First-principles data

MnFe3B4 in Pm was studied in DFT (LDA) (remark: doubtful: it includes the strain energy of another functional's geometry), where its formation enthalpy equals -0.51 eV per atom. WC-type MoP (-3% biaxial strain parallel to (0001), zero out-of-plane strain) was studied in revPBE, where its mean density of states in a window of roughly ±0.2 eV centred on EF equals 0.355 states/eV per atom, its mean magnitude of the group velocity on the Fermi surface equals 6.669 10⁵ m/s, its E_strained − E_unstrained equals 39.02 meV per atom and its ⟨σ∥⟩ (tension positive) equals -15.25 GPa. Within DFT-PBE, TiNbO4 in I-4m2 is found to have a mean density of states in a window of roughly ±0.2 eV centred on EF of 0.593 states/eV per atom, a spin polarization near the Fermi level of 72.18 % and a largest on-site spin moment of 0.452 μ_B. HfWO5 in Pm (+0.75% uniaxial strain along [100]) was studied in PET-OMAD-S (machine-learned potential), where its volume equals 13.6 Å3/atom. monoclinic Na2CoSnO4 in C2/m (biaxially strained by -2% in the (001) plane) was studied in DFT-PBE, where its net magnetic moment μ equals 0.38 μB per atom. trigonal InGa3S4 in P3m1 was studied in PET-OMat-S+D3(BJ) (machine-learned potential), where its bulk modulus K equals 34 GPa. rhombohedral YGaN2 in R-3m was studied in LAK, where its volume equals 12.3 Å3/atom. Within MACE-MPA-0 (machine-learned potential), tetragonal ScYN2 in P4/mmm is found to have an elastic modulus C44 of 149.0 GPa, a Poisson's ratio (Voigt–Reuss–Hill average) of 0.192, a polycrystalline P-wave velocity of 8.597 km s⁻¹, a polycrystalline transverse sound velocity of 5.310 km s⁻¹ and an elastic Debye temperature θD of 736.1 K. Within DFT-PBEsol, Ta2CS in R-3m (-2.4% biaxial strain in the (10-10) plane) is found to have a wavenumber of the lowest-lying optical phonon at the Brillouin zone centre (negative if imaginary) of 159.6 cm^-1. Within SCAN, Mg2AsI in R3m (+3% uniaxial strain along [11-20]) is found to have a computed Eg (direct) of 1.058 eV. Within DFT (LDA), NaCu2 in Fd-3m is found to have a mean density of states in a window of roughly ±0.2 eV centred on EF of 0.263 states/eV per atom, a Hill-averaged shear modulus GH of 44.85 GPa, an E_VRH of 114.2 GPa, an elastic modulus C11 of 135.4 GPa, an elastic modulus C12 of 58.49 GPa and an elastic modulus C44 of 49.71 GPa. B2NP in P-3m1 was studied in GFN1-xTB (tight binding), where its wavenumber of the lowest-lying optical phonon at the Brillouin zone centre (negative if imaginary) equals 12.30 cm^-1. rhombohedral SrSc2NbO6 in R32 was studied in MACE-MPA-0 (machine-learned potential), where its volume equals 13.1 Å3/atom. Within DFT-PBE, infinite-layer CaCoO2 in P4/mmm (-0.8% [100] uniaxial strain) is found to have a volume of 11.8 Å3/atom. As measured, unstrained TiFeO3 (ilmenite, R-3) has a = 5.08, c = 14.13 Å and a density of 4.72 g/cm³ (from specific gravity). ilmenite TiFeO3 in R-3 (-2.4% biaxial strain in the (0001) plane) was studied in DFT-PBE, where its cell parameter a equals 4.962 Å, its c-axis length equals 14.43 Å, its D_calc equals 4.913 g cm⁻³, its average nearest-neighbor distance equals 1.916 Å, its minimum first-shell distance around O equals 1.885 Å and its d_max from O to its first coordination shell equals 2.140 Å. Within vdW-DF-cx, monoclinic InGaNSb in Cm is found to have a formation enthalpy of -0.06 eV per atom. Within vdW-DF, HfTaC2 in P-4m2 is found to have a wavenumber of the lowest-lying optical phonon at the Brillouin zone centre (negative if imaginary) of 125.8 cm^-1. tetragonal In3PSb2 in I-4m2 (biaxially strained by +1.5% in the (001) plane) was studied in DFT-PBE, where its E_strained − E_unstrained equals 2.766 meV per atom and its ⟨σ∥⟩ (tension positive) equals 0.874 GPa. In the lab, HfO2 (Fm-3m) shows a volume of 11.15 Å³/atom (diffraction). fluorite HfO2 was studied in DFT-PBEsol, where its volume equals 10.5 Å3/atom. rhombohedral InCu3O2 in R-3m (under 5 GPa pressure) was studied in DFT-PBEsol, where its volume equals 14.3 Å3/atom. Within DFT (r2SCAN), orthorhombic GeSnSe4 in Imma is found to have a volume of 25.3 Å3/atom. Sc4AlN5 in I4/mmm (at 2.5 GPa) was studied in CHGNet 0.3.0 (machine-learned potential), where its wavenumber of the lowest-lying optical phonon at the Brillouin zone centre (negative if imaginary) equals -261.6 cm^-1. Within DFT-PBE, rhombohedral RuCo3Si4 in R3 (+1.5% biaxial strain parallel to (0001), zero out-of-plane strain) (remark: doubtful) is found to have an E_strained − E_unstrained of 7.346 meV per atom. In experiments on AgAlTe2 (I-42d), the band gap is 2.27 eV (300 K, room-temperature measurement quoted from Tell et al.). tetragonal AgAlTe2 in I-42d was studied in DFT-PBEsol, where its computed VBM–CBM gap equals 1.10 eV.